## RbBrCl2 (R-3m, No. 166), +1% isotropic strain within the (0001) plane
HSE06 hybrid DFT results
computed direct gap Eg,dir: 4.064 eV
strain energy: 0.259 meV/atom
mean in-plane stress σ∥ (positive = tensile): 0.206 GPa

## BiSbTe3, sheet, +2% uniaxial strain along a shortest lattice vector
DFT (PBEsol) results
ionisation energy: 5.16 eV

## potassium palladium oxide (K2PdO2) (Cmc2_1, No. 36)
DFT (PBEsol) results
remark: doubtful
reflectivity at 589 nm: 18.44 %
imaginary refractive index (589 nm): 0.069

## intermetallic NbVRu4Zn2 (P4/mmm, No. 123), uniaxial [110] strain of +1%
DFT (PBEsol) results
computed band gap: 0.00 eV

## RbCaH3 (Pm-3m), +2.4% biaxial strain in the (001) plane
DFT (PBEsol) results
atomic volume: 18.6 Å^3/atom
observed: unstrained RbCaH3 (Pm-3m): volume 18.80 Å³/atom (diffraction)

## SrVSbO6 (P-1), P-1 order with 33% unlike pairs
DFT (PBEsol) results
photon energy at which the absorption coefficient reaches 10 μm⁻¹: 3.002 eV
reflectivity at 589 nm: 16.66 %
real refractive index (589 nm): 2.379
imaginary refractive index (589 nm): 0.000
real refractive index (193 nm): 1.906
imaginary refractive index (193 nm): 1.060

## sodium lithium iron hydride (Na2LiFeH6) (P-3m1, No. 164), parallel magnetic moments
DFT-LDA results
computed band gap: 0.00 eV

## intermetallic Y3PdIn5 (P-62m, No. 189), uniaxial [1-100] strain of -1.5%
r2SCAN meta-GGA results
mean transverse normal strain: 0.428 %

## ordered SrMn2Si1.5Ge0.5 (Amm2, No. 38)
BEEF-vdW results
remark: doubtful: it includes the strain energy of another functional's geometry
heat of formation: -0.31 eV per atom

## BaAg2AlTe4 (I-42m)
r2SCAN+SOC results
remark: doubtful: it includes the strain energy of another functional's geometry
heat of formation: -0.73 eV per atom

## intermetallic Hf5Zn (P4/mmm, No. 123)
DFT (PBEsol) results
lowest optical phonon frequency at Γ (imaginary shown as negative): 57.31 cm^-1

## intermetallic Ir3CuAl3 (R3m, No. 160)
MACE-MPA-0 (machine-learned potential) results
atomic volume: 14.3 Å^3/atom

## YAlGeO5 (Pbam), +4.5% biaxial strain in the (010) plane
r2SCAN meta-GGA results
unit cell dimension a: 7.573 angstrom
b-axis length: 8.087 angstrom
lattice parameter c: 5.867 angstrom
density: 4.964 g/cm3
mean distance to the closest neighbouring atom: 1.907 angstrom
d_min(Y–first shell): 2.217 angstrom

## strontium bismuth oxide (Sr4Bi2O) (I4mm, No. 107)
MACE-MPA-0 (machine-learned potential) results
remark: doubtful
arithmetic mean of the Voigt and Reuss shear moduli: 25.75 GPa
VRH-averaged elastic modulus E: 63.66 GPa
C11: 79.18 GPa
C12: 20.74 GPa
C13: 21.24 GPa
C33: 76.67 GPa

## Mg8Cu5AuGe2 (C2/m), at 8 GPa
BEEF-vdW results
density of states within about 0.4 eV of the Fermi energy: 0.274 states/eV per atom

## intermetallic ZrMoW (Imma, No. 74)
PET-OMAD-S (machine-learned potential) results
atomic volume: 18.0 Å^3/atom

## LiBi4Ta3O14 (C2/c)
MACE-MPA-0 (machine-learned potential) results
compression modulus: 103 GPa

## Sc2C (discandium carbide) (P-3m1, No. 164), -1.5% isotropic strain within the (0001) plane
CHGNet 0.3.0 (machine-learned potential) results
strain energy: 4.031 meV/atom
mean in-plane stress σ∥ (positive = tensile): -2.381 GPa

## Sn2Mn3S3Se2 (R3m, No. 160), fixed Sn2Cd3S3Se2 cell
DFT (PBEsol) results
computed band gap: 0.00 eV

## Na3Ba3Sb2Bi (P-62m, No. 189), [11-20]–[0001] shear strain: +3.6%
HSE06 hybrid DFT results
computed direct gap Eg,dir: 1.252 eV
mh* (harmonic average over directions): 0.271 m_0
strain energy: 3.383 meV/atom
σ_shear: 0.836 GPa

## cesium yttrium mercury selenide (CsYHgSe3) (Cmcm, No. 63), uniaxial [010] strain of +0.75%
PET-OMAD-S+D3(BJ) (machine-learned potential) results
atomic volume: 28.4 Å^3/atom
observed: unstrained CsYHgSe3 (Cmcm): volume 30.65 Å³/atom (153 K, diffraction)

## RaMnSO6 (P312, No. 149), pressure: 6 GPa
DFT (PBEsol) results
largest on-site spin moment: 2.624 Bohr magnetons

## intermetallic MnRu5Sn6 (C2/m, No. 12)
SevenNet-l3i5 (machine-learned potential) results
remark: without LO-TO splitting
highest phonon wavenumber at q = 0 (without LO–TO splitting): 233 cm^-1

## C6H12N2S4Sn (C2/c, No. 15)
optB88-vdW results
remark: doubtful
mh* (harmonic average over directions): 4.396 m_0

## intermetallic Ti3Mo5 (Imm2, No. 44)
HISS results
computed band gap: 0.00 eV

## Ti3TaCo4Cu4 (Pmm2)
MACE-MPA-0 (machine-learned potential) results
compression modulus: 165 GPa

## ordered Cd0.25Hg0.75S0.25Te0.75 (Amm2, No. 38)
vdW-DF-cx results
heat of formation: -0.20 eV per atom

## wurtzite indium phosphide (P6_3mc, No. 186)
vdW-DF-cx results
computed direct gap Eg,dir: 0.550 eV
observed: InP (P63mc): band gap 1.42 eV (nanostructure, 300 K, photoluminescence)

## PbSiSb2 (P3m1, No. 156)
DFT (PBEsol) results
density: 6.198 g/cm3
mean distance to the closest neighbouring atom: 2.771 angstrom
unit cell dimension a: 4.738 angstrom
lattice parameter c: 6.599 angstrom
mean radius of the first coordination shell around the antimony site: 2.737 angstrom

## Ag3Ni (P4/mmm)
RPA@PBEsol results
remark: doubtful: it includes the strain energy of another functional's geometry
heat of formation: 0.16 eV per atom

## Nb4InGaC2 (P-6m2)
PET-MAD-S 1.6 (machine-learned potential) results
arithmetic mean of the Voigt and Reuss shear moduli: 85.57 GPa
VRH-averaged elastic modulus E: 215.4 GPa
C11: 245.9 GPa
C12: 86.03 GPa
C13: 103.7 GPa
C33: 262.9 GPa

## intermetallic CoNiAl2 (Pmma, No. 51)
DFT (PBEsol) results
density of states within about 0.2 eV of the Fermi energy: 0.577 states/eV per atom